compound	space group	case	functional	result	measured
trigonal PbCdTeO6 (2-1-12) surface	No. 149	-	band alignment in G0W0 (on r2SCAN's bands)	ionisation energy by G0W0 at the most stable face 8.96 eV; electron affinity by G0W0 6.51 eV	-
tetragonal Cs2SnBr2Cl4	No. 139	start: r²SCAN	G0W0@r2SCAN	least direct gap by G0W0 from r2SCAN 4.58 eV; excess of the least direct gap over the band gap by G0W0 from r2SCAN 0.00 eV	-
VWSi4	P6422	-	r2SCAN	formation energy -0.4 eV per atom	-
YRhSn2	Cmcm	-	r2SCAN	volume 22 Å³ per atom	-
ZnBeS2	P-4m2	-	r2SCAN	bulk modulus 87 GPa	-
Chevrel-phase Mo3Se4	-	-	r2SCAN+rVV10	volume 21 Å³ per atom	volume 21.06 Å³/atom (diffraction)
TiRe (B2) evaluated at 0.7 on the Re-richness scale	-	-	VASP (PBEsol)	share of {100} facets 82.7 %; mean work function 3.46 eV; mean surface stress 0.729 N/m	-
TiN/1.8-nm HfO2/0.4-nm SiO2 with 1 cap-plane Sc, 3 oxygen-plane N and 4 contact-plane Ru atoms	-	-	PBE	work of separation 5.77 J/m²	-
CoSi2/Si (type A, 2/3 B in plane 2, doping 3 × 10²⁰ cm⁻³)	-	-	PBEsol	work of separation 3.05 J/m²; Fermi level's depth in the slab's own bands 0.00 eV	-
rhombohedral Th2O2NF (11-20) surface	No. 160	-	HSE06, with the vacuum from r2SCAN	ionisation energy by HSE06 4.59 eV; electron affinity by HSE06 0.05 eV	-
vaterite-type YBO3	No. 15	-	r2SCAN	density 4.50 g/cm³; energy above competing phases -83 meV/atom; cohesive energy 7.14 eV/atom	-
In2O3: In2O3 with 1 N, 2 O and 1 H added, structure 5bd81a	-	-	our DFT code (PBEsol)	energy from the start -0.13 eV	-
monoclinic Al4CON2	No. 6	-	HSE06	theoretical band gap 2.5 eV	-
BaNiSn2	Cmcm	-	r2SCAN	formation energy -0.5 eV per atom	-
BaPt	Cmcm	-	r2SCAN+rVV10	net magnetic moment 0.0 μB per atom	-
tetragonal ZrVSb (001) surface	No. 129	-	r2SCAN+rVV10	surface energy 1.9 J/m²	-